Calculated properties

crystal & space group & case & measured & method & remark & result \\
\hline
ordered Hg$_{0.5}$Zn$_{0.5}$Se (11-20) & P3m1 & slab thickness = 8.3 Å & - & r²SCAN & - & E$_{surf}$ 0.19 J/m² \\
B4 Fe1 Ni3 & Pm & Co dopant on a Fe site, 1/4 substitution & - & r²SCAN & doubtful: it includes the strain energy of another functional's geometry & energy of substitution -0.01 eV \\
ordered Cd$_{0.5}$Zn$_{0.5}$Se (11-20) & R3m & slab thickness = 6.3 Å & bulk Cd0.5Zn0.5Se (alloy, F-43m): band gap = 2.1 eV (experimental value quoted from Adachi's 2009 compilation) & HSE06@PBE & - & calculated bandgap 2.45 eV \\
Li3 Zn1 & Fm-3m & Sn dopant on a Zn site, 1/8 substitution & - & optB88-vdW & - & DOS within ~0.4 eV of E$_F$ 0.405 states/eV per atom \\
A-type scandium sesquioxide (0001) & - & slab thickness = 11.1 Å & - & GGA-PBEsol & - & avg. NN distance r$_{NN}$ 2.101 Å; film thickness measured between the outermost atomic centers 9.605 Å; minimum atomic pair distance r$_{min}$ 2.021 Å \\
Ca1 Cu2 O4 Sr1 & P4/mmm & neutral Ca vacancy defect, calculated in a cell of 32 atoms & - & GGA-PBEsol & - & avg. 1NN radial relaxation around the defect (+ outward, − inward) 0.131 Å; maximum host-atom displacement 0.131 Å \\
Ag1 W2 (11-20) & P-3m1 & slab thickness = 11.6 Å & - & r²SCAN & - & work function φ 4.97 eV \\
Ba2 O6 Sc1 Ta1 & Amm2 & neutral O vacancy defect (next to 1 Ta), 30-atom cell, μ$_i$ = μ$_i$(pure element) & - & GGA-PBE & - & defect formation enthalpy ΔH$_f$ 6.03 eV \\